r2SCAN+SOC predicts that rhombohedral BaBi2Hf in R-3m, no. 166 has a near-Fermi-level density of states (DOS, window half-width ≈ 0.2 eV) of 0.226 states/eV per atom and an average band velocity magnitude at E_F of 5.582 10⁵ m/s.
MACE-MPA-0 (machine-learned potential) gives monoclinic LaNa2Se4Y in P2/m, no. 10 a mean atomic volume of 27.8 Å³/atom.
Measurements on Al2GaN3 (alloy, P63mc) find a band gap of 4.87 eV (film, optical transmittance and reflectance). GLLB-SC predicts that tetragonal Al2GaN3 in I4/mmm, no. 139 ((001) biaxial strain, ε_∥ = +1.6%, ε_⊥ = 0) has a computed band-gap energy of 4.29 eV.
DFT-PBEsol gives tetragonal GeLa4O4Pb3 in I4mm, no. 107 a lowest optical phonon frequency at Γ (imaginary shown as negative) of 32.17 cm^-1.
vdW-DF-C09 predicts that rhombohedral AuLaMgPt in R3m, no. 160 has a near-Fermi-level density of states (DOS, window half-width ≈ 0.2 eV) of 0.469 states/eV per atom and an average band velocity magnitude at E_F of 5.779 10⁵ m/s.
PET-OMAD-S (machine-learned potential) gives orthorhombic ordered In0.5Ga0.5S in Pmn21, no. 31 a mean atomic volume of 21.5 Å³/atom.
DFT-HSE06 predicts that TiAu3 in Fmmm has a near-Fermi-level density of states (DOS, window half-width ≈ 0.4 eV) of 0.551 states/eV per atom.
DFT-r2SCAN predicts that AuPbBi in P3m1 (remark: doubtful: it relaxed to a cell whose proportions differ from the given one's by over 8%) has a mean atomic volume of 29.9 Å³/atom.
In experiments on unstrained In0.5Ga0.25Al0.25P (alloy, F-43m), the band gap is 2.25 eV (disordered alloy, at direct-indirect crossover composition). DFT-HSE06 predicts that orthorhombic ordered In0.5Ga0.25Al0.25P in Pmm2, no. 25 (lattice fixed to that of In2GaAlAs4) has a computed band-gap energy of 1.43 eV.
r2SCAN+D3(BJ) gives TaWS3Se in P3m1 a lowest optical phonon frequency at Γ (imaginary shown as negative) of 21.92 cm^-1.
DFT-PBEsol predicts that rhombohedral BiF6Ga in R-3, no. 148 (lattice fixed to that of BiInF6) has a mean NN distance of 1.963 Å and an average nearest-neighbor distance at the 6-coordinate Ga site of 1.918 Å.
DFT-HSE06 gives tetragonal AlInScY in P4mm, no. 99 a near-Fermi-level density of states (DOS, window half-width ≈ 0.2 eV) of 0.363 states/eV per atom, an average band velocity magnitude at E_F of 4.746 10⁵ m/s, a G_Hill of 31.95 GPa, an isotropic Young's modulus in the Voigt–Reuss–Hill (VRH) scheme of 82.92 GPa, a c11 of 82.69 GPa and a c12 of 60.21 GPa.
Experimentally, unstrained CuO2Sc (R-3m) has a volume of 12.75 Å³/atom (diffraction). DFT-HSE06 predicts that delafossite CuO2Sc in R-3m, no. 166 (ε_biax = +1.5% in the (11-20) plane) has a mean atomic volume of 13.0 Å³/atom.
DFT (LDA) predicts that tetragonal AlPt3 in I4/mcm, no. 140 has a mean atomic volume of 14.3 Å³/atom.
WC gives orthorhombic Mn3Mo in Immm, no. 71 (ε_biax = -1.6% in the (001) plane) a near-Fermi-level density of states (DOS, window half-width ≈ 0.2 eV) of 1.364 states/eV per atom, an average band velocity magnitude at E_F of 2.396 10⁵ m/s, a spin polarization near E_F of 51.00 % and a maximum local spin moment of 1.535 μ_B.
DFT (LDA) gives cubic ScSi4Zr in F-43m, no. 216 a near-Fermi-level density of states (DOS, window half-width ≈ 0.2 eV) of 0.667 states/eV per atom.
HISS predicts that orthorhombic AlTiW in Fmm2, no. 42 has a near-Fermi-level density of states (DOS, window half-width ≈ 0.2 eV) of 0.540 states/eV per atom.
HISS gives kesterite Cu2GeTe4Zn ((110) biaxial strain, ε_∥ = +1%, ε_⊥ = 0) a computed lowest direct band-gap energy E_dir of 1.219 eV, a strain energy E_s of 2.144 meV/atom and an avg. in-plane stress (+ = tension) of 1.243 GPa.
DFT-PBEsol gives monoclinic Cu2In in C2/c, no. 15 ((010) biaxial strain, ε_∥ = +2.4%, ε_⊥ = 0) (remark: without LO-TO splitting) a highest-frequency Γ mode without LO–TO splitting of 187 cm^-1.
PET-OMat-S (machine-learned potential) gives rhombohedral BaSnTe2 in R-3m, no. 166 a mean atomic volume of 38.9 Å³/atom.
r2SCAN+SOC gives LaYBi in P4/nmm a mean atomic volume of 32.7 Å³/atom.
DFT-r2SCAN predicts that rhombohedral NiO3Si in R-3, no. 148 (uniaxial strain ε = -2.25% along [0001]) has a maximum local spin moment of 1.677 μ_B, a strain energy E_s of 4.756 meV/atom and a σ_uniaxial (tensile > 0) of -7.761 GPa.
DFT-PBEsol predicts that cubic CaH6IrK in F-43m, no. 216 has a G_Hill of 20.83 GPa, an isotropic Young's modulus in the Voigt–Reuss–Hill (VRH) scheme of 53.38 GPa, a c11 of 73.82 GPa, a c12 of 24.18 GPa and a c44 of 18.52 GPa.
DFT-HSE06 predicts that Mn2Fe3 in C2/m has a magnetization M of 3.37 μ_B/atom.
optB88-vdW predicts that trigonal Mo2Se8Zr in P-3m1, no. 164 has a mean atomic volume of 29.2 Å³/atom.
DFT-r2SCAN gives tetragonal AlLiMg2Te4 in I-42m, no. 121 (external pressure of 1.5 GPa) (remark: without LO-TO splitting) a highest-frequency Γ mode without LO–TO splitting of 335 cm^-1.
Experimentally, InS (Pnnm) has a smallest direct gap of 2.58 eV (orthorhombic, single crystal, 10 K, optical absorption). DFT-HSE06 gives orthorhombic InS in Pnnm, no. 58 a computed lowest direct band-gap energy E_dir of 2.545 eV.
PET-OMat-S (machine-learned potential) predicts that In2SSe2 in I41md (remark: without LO-TO splitting) has a highest-frequency Γ mode without LO–TO splitting of 328 cm^-1.
DFT-r2SCAN predicts that tetragonal Hf2Rh3Y in P4/mmm, no. 123 has a ρ_ph(300 K) in the ab plane of 26.91 μΩ-cm, a phonon contribution to the c-axis resistivity at 300 K of 42.63 μΩ-cm, an EPC constant λ of 0.510 and an electron mean free path at 300 K of 4.472 nm.
DFT-r2SCAN gives rhombohedral ordered In0.4Al0.6P in R3m, no. 160 a computed lowest direct band-gap energy E_dir of 2.269 eV.
DFT (LDA) predicts that orthorhombic ordered K0.25Na0.75CN in Fmm2, no. 42 has an electron effective mass of 2.06 m_e.
DFT-HSE06 predicts that monoclinic ordered Sc0.5In0.25Al0.25N in C2/m, no. 12 has a computed band-gap energy of 2.77 eV.